First-principles data

Crystal, Symmetry, System, lab value, Method, Average volume per atom [Å³/atom]
B4N2PAs, Cm, -, -, DFT (r2SCAN), 9.3
VSe2, P-3m1, (10-10)-layered antiferromagnetic order, -, rev-vdW-DF2, 19.6
SnGe5SeTe5, Cm, -, -, DFT (r2SCAN), 28.2
FePtPd3Ir3, Pmm2, -, -, DFT (PBEsol), 14.1
InNi5, P-62m, -, -, DFT (PBEsol), 11.8
NaNCO, R3m, (0001) plane strained biaxially by -2.4%, unstrained NaNCO (R3m): volume 13.93 Å³/atom (diffraction), DFT (LDA), 12.4
MgVO3, R-3, ferromagnetic, MgVO3 (Cmmm): volume 13.88 Å³/atom (diffraction), r2SCAN+D3(BJ)-ATM, 9.8
Sc4P2SbAsO16, Immm, -2.4% uniaxial strain parallel to [010], -, SevenNet-l3i5 (machine-learned potential), 10.4
CCl4, Cmc21, -, -, HSE06+D3, 28.8
C14H8O2, P21/c, at a pressure of 1 GPa, "C14H8O2 (P21/c) at ambient pressure: volume 9.81 Å³/atom (197 K, diffraction)", rVV10, 9.0
Al4As3Sb, P-4m2, -, -, DFT (PBEsol), 24.4
MoWFe2As4, Pm, -, -, hybrid DFT (HSE06), 15.8